compound, symmetry, case, functional, remark, result, experimental value
trigonal Te, P3121, at 3 GPa, PBE+D3(BJ), -, frequency of the lowest Γ-point optical mode (negative values denote imaginary frequencies) 78.60 cm-1, -
L13 CuPt3, -, -, PET-OMAD-S (machine-learned potential), -, volume per atom 14.2 Å³ per atom, -
CdMg4O5, "I4/mmm, tetragonal", on the lattice of Mg4ZnO5, PBEsol, -, effective mass of electrons 0.37 m_e, -
B3P2As, "I-4m2, tetragonal", -, MACE-MPA-0+D3(BJ) (machine-learned potential), -, volume per atom 12.0 Å³ per atom, -
WS2, "P63/mmc, hexagonal", "+2.4% biaxial strain in the (0001) plane, other dimensions held", LDA, -, frequency of the lowest Γ-point optical mode (negative values denote imaginary frequencies) 27.62 cm-1, -
rhombohedral KNbO3, R3m, +1.6% biaxial strain in the (0001) plane, PBE, -, effective mass of electrons 1.36 m_e, -
NiPd2Co2Fe5, "Amm2, orthorhombic", -2% uniaxial strain along [100], MACE-MPA-0 (machine-learned potential), -, volume per atom 12.6 Å³ per atom, -
PbSnBa2O6, "Fm-3m, cubic", -2% biaxial strain in the (001) plane, PBE, -, D_calc 7.679 g/cc; average nearest-neighbour interatomic distance 2.247 angstrom; shortest Ba–neighbor distance in the first coordination shell 2.955 angstrom; longest Ba–X distance (X = first-shell neighbor) 3.003 angstrom; lattice strain perpendicular to the (001) planes 1.189 %, -
Al2YLuO6, "P4/mmm, tetragonal", -, PBEsol, -, formation energy from the elements -3.28 eV/atom, -
AlGaN2, "Pmn21, orthorhombic", +1.5% biaxial strain in the (100) plane, PBEsol, -, longest N–X distance (X = first-shell neighbor) 1.974 angstrom; lattice strain perpendicular to the (100) planes -0.872 %, -
KAsO3, "Fd-3m, cubic", at 16 GPa, PET-OMat-S (machine-learned potential), -, volume per atom 11.5 Å³ per atom, "KAsO3 (P21/c) at ambient pressure: volume = 17.39 Å³/atom (300 K, diffraction)"
W2Zr, "Fd-3m, cubic", +2.25% biaxial strain in the (001) plane, PET-MAD-S 1.6 (machine-learned potential), -, volume per atom 19.1 Å³ per atom, unstrained W2Zr (Fd-3m): volume = 18.51 Å³/atom (diffraction)
GaAl3O6, "Cm, monoclinic", +4.5% biaxial strain in the (010) plane, PBE, -, frequency of the lowest Γ-point optical mode (negative values denote imaginary frequencies) 140.0 cm-1, -
WTe2, -, freestanding sheet, PBEsol, -, average in-plane Young's modulus of the sheet 95.86 N/m, -
TiSiC2, "P63mc, hexagonal", on the lattice of HfSiC2, PBEsol, doubtful, ε(0) 20.8, -
Cr3Bi2SbO9, "C2/m, monoclinic", -, PBE+U, -, net magnetization 0.00 Bohr magnetons per atom, -